Computed values

r²SCAN gives MnPtZn4 [P21/m] a maximum spin moment within an atomic sphere of 3.86 μ_B.
r²SCAN gives wurtzite ZnSe [#186] a hydrostatic pressure coefficient of the energy gap of 65.9 meV/GPa, a calculated ∂E_g/∂(ln V) of -4.28 eV, a calculated dE_g^dir/d ln V of -4.28 eV and a bulk modulus B of 64.9 GPa. Experimentally, ZnSe (F-43m) has a bulk modulus of 62.4 GPa. Experimentally, ZnSe (zincblende, F-43m) has a pressure slope of the gap of 70 meV/GPa.
r²SCAN predicts that Sn2InSc3 [#15] has a Sc-3d N(E_F) per eV per Sc atom of 0.96, an In-5s N(E_F) per eV per In atom of 0.028, an In-5p N(E_F) per eV per In atom of 0.60, a Sn-5s N(E_F) per eV per Sn atom of 0.027 and a Sn-5p N(E_F) per eV per Sn atom of 0.36.
r²SCAN predicts that Al9Pt2La [#141] (remark: metallic, and in good metals electrons carry most of the heat) has a Pugh's ratio B/G of 2.00, a speed of longitudinal sound waves of 5.46 km/s, a transverse sound velocity of 2.99 km/s, a mean sound velocity v_m of 3.33 km/s, a θ_Debye of 385 K and an amorphous limit of the lattice thermal conductivity of 0.96 W/mK.
r²SCAN gives Li2IrSi3 [P63/mmc] a ratio of absorption cross-section to particle volume for a small sphere suspended in water at wavelengths of 400 to 700 nm of 8.7 μm²/μm³ and a ratio of absorption cross-section to particle volume for a small sphere suspended in water at wavelengths of 700 to 1350 nm of 9.1 μm²/μm³.
r2SCAN+rVV10 predicts that Sn3As2Te2S4 [R-3m] has an average Bader charge of Sn of 1.08 e, an average Bader charge of As of 0.39 e, an average Bader charge of Te of -0.09 e and an average Bader charge of S of -0.96 e.
r2SCAN+SOC gives Cs2CO3 [#194] a spin-orbit-induced spin splitting in the valence band of 0.00 meV, a VB spin-splitting coefficient α of 0.00 eV Å, a spin splitting of the conduction band of 0.00 meV and a k-linear conduction-band spin-splitting coefficient of 0.00 eV Å.
r2SCAN+rVV10 predicts that BiBeNb [#63] has a ⟨V_Bader⟩(Nb) of 17.1 Å³, a ⟨V_Bader⟩(Be) of 5.1 Å³ and a ⟨V_Bader⟩(Bi) of 33.8 Å³.
r²SCAN predicts that CaZrO3 [P4/mbm] has an E_form of -3.52 eV atom⁻¹. Experimentally, CaZrO3 (Pnma) has a formation enthalpy of -1767 kJ/mol (298 K, Kubaschewski's thermochemical tables).
r²SCAN predicts that Au2PdSr [#166] has a reflectivity at 450 nm of 52 %, a reflectivity at 550 nm of 52 %, a reflectivity at 633 nm of 56 % and a reflectivity at 650 nm of 57 %.
r²SCAN predicts that Zn3Rh4Ti [#123] has a ⟨V_Bader⟩(Ti) of 8.8 Å³, a ⟨V_Bader⟩(Rh) of 16.8 Å³ and a ⟨V_Bader⟩(Zn) of 10.7 Å³.
r²SCAN gives Au2Pt7Ba3 [#166] an unscreened Drude plasma frequency ħω_p of 2.86 eV, a minimum Drude plasma frequency over polarization directions of 2.49 eV, an energy of the lowest plasmon mode of 11.71 eV, a plasmonic quality factor −ε_1/ε_2 at 633 nm of 0.08, a solar absorptivity of the opaque material of 46 % and a luminous transmittance of a 10 nm thick film of 22 %.
r²SCAN gives Sn2Rh4Sc [#166] a Rh–Sn nearest-neighbor distance of 2.62 angstrom and a Sc–Rh nearest-neighbor distance of 2.69 angstrom.
HSE06 gives Pt2SbAs [P3m1] a calculated electronic band gap of 0.00 eV.
r²SCAN predicts that Y4AlN3 [P63/mmc] has a bulk modulus K of 120 GPa.
r²SCAN gives Y3C2 [#167] a ⟨V_Bader⟩(Y) of 17.2 Å³ and a ⟨V_Bader⟩(C) of 23.4 Å³.